CdHgSeS [P3m1], 3 + 3 superlattice by PET-OMAD-S (machine-learned potential) -> mean atomic volume 21.3 Å³ per atom
tetragonal TiRh4ZnCdAl [P4mm, #99], SL with (m, n) = (2, 2) by PET-MAD-S 1.6 (machine-learned potential) -> mean atomic volume 14.4 Å³ per atom
tetragonal TaTi [P4/mmm, #123], SL with (m, n) = (3, 3) by DFT-LDA -> mean atomic volume 16.6 Å³ per atom
monoclinic Mg2Hg4S4TeSe [Cm, #8] by r2SCAN meta-GGA -> mean atomic volume 27.0 Å³ per atom
monoclinic TiIrRh [P2/c, #13], SL with (m, n) = (2, 2) by r2SCAN meta-GGA -> mean atomic volume 14.4 Å³ per atom
tetragonal TaMnO2F4 [P4/mmm, #123], SL with (m, n) = (1, 1) by r2SCAN meta-GGA -> mean atomic volume 14.8 Å³ per atom
ZrNbGa [P4/nmm] by r2SCAN meta-GGA -> mean atomic volume 18.9 Å³ per atom
tetragonal CdPbP2 [I-42d, #122] by r2SCAN meta-GGA -> mean atomic volume 27.1 Å³ per atom
BaSrCuO3 [Pmmm], 1 + 1 superlattice by r2SCAN meta-GGA -> mean atomic volume 15.8 Å³ per atom
tetragonal BaCoRhAs2 [I-4m2, #119] by GGA-PBEsol -> mean atomic volume 19.9 Å³ per atom
orthorhombic MoWRhCo [Pmmm, #47], SL with (m, n) = (2, 2) by r2SCAN meta-GGA -> mean atomic volume 13.7 Å³ per atom
cadmoselite (cadmium selenide) by Stillinger-Weber (force field) -> mean atomic volume 27.7 Å³ per atom; vs expt.: volume 28.05 Å³/atom (diffraction)
trigonal TaNbPt2Se6Te2 [P3m1, #156], SL with (m, n) = (1, 1) by r²SCAN+D3(BJ) -> mean atomic volume 23.3 Å³ per atom
TaNbFe2Ni4 [Pmma], 2 + 2 superlattice by GGA-PBEsol -> mean atomic volume 11.8 Å³ per atom
orthorhombic ZnSiAsP [I212121, #24], SL with (m, n) = (1, 1) by r2SCAN meta-GGA -> mean atomic volume 20.1 Å³ per atom
tetragonal Cr2C (dichromium carbide) [I4/mcm, #140] by HSE06 hybrid DFT -> mean atomic volume 8.7 Å³ per atom
LiAuS [Cmcm] by GGA-PBEsol -> mean atomic volume 22.2 Å³ per atom; vs expt.: LiAuS (Fddd): volume 18.69 Å³/atom (153 K, diffraction)
Co2PtCu3 [Amm2] by GGA-PBEsol -> mean atomic volume 11.8 Å³ per atom
tetragonal Zr2Sc2Co3Ga [P4mm, #99], SL with (m, n) = (2, 2) by GGA-PBEsol -> mean atomic volume 15.9 Å³ per atom
orthorhombic AgGaSeS [Pmm2, #25], SL with (m, n) = (1, 1) by r2SCAN meta-GGA -> mean atomic volume 23.1 Å³ per atom
tetragonal LaNiSnN [P4/nmm, #129] by HSE06 hybrid DFT -> mean atomic volume 18.0 Å³ per atom
tetragonal TaNbRu2Co2Al2 [P-4m2, #115], SL with (m, n) = (2, 2) by MACE-MPA-0 (machine-learned potential) -> mean atomic volume 14.0 Å³ per atom
tetragonal Mg2LiY [P4/mmm, #123], SL with (m, n) = (4, 4) by HSE06 hybrid DFT -> mean atomic volume 24.5 Å³ per atom
tetragonal SrCaGe2N2 [P4mm, #99], SL with (m, n) = (1, 1) by GGA-PBEsol -> mean atomic volume 16.9 Å³ per atom